DFT results

[r²SCAN] As₂CaCu₂La (space group P3̄m1): basal-plane ρ_e-ph at room temperature = 51.99 micro-ohm cm, phonon-induced electrical resistivity in the c direction at room temperature = 287.9 micro-ohm cm, λ = 0.405, electron MFP at room temperature = 4.206 nm
[r²SCAN] zircon-type lutetium vanadate: theoretical band gap = 3.29 eV; vs experiment: band gap = 3.79 eV (normal-incidence reflectance maximum)
[DFT-LDA] magnesium indium selenide (space group I4̄2m): formation energy = -0.71 eV atom⁻¹
[MVS] ditin trioxide (space group R3̄), (0001) plane strained biaxially by +2.4%, remaining dimensions unchanged: theoretical smallest valence-to-conduction band gap at the same k-point = 2.704 eV
[HSE] Fe₃O₅Sr₂ (space group Cmmm): cell volume per atom = 14.1 Å3/atom
[r2SCAN+SOC] beta-plumbic oxide, (110) plane strained biaxially by +1.5%, remaining dimensions unchanged: theoretical band gap = 0.00 eV; vs experiment: unstrained PbO2 (β, P42/mnm): optical gap = 1.7 eV
[r²SCAN] K₂Mg₂PSb (space group P4mm) (remark: without LO-TO splitting): ω_max(Γ) = 307 1/cm
[GGA-PBEsol] AuCu₃Sb₄Sn₄ (space group P4̄3m): cell volume per atom = 23.3 Å3/atom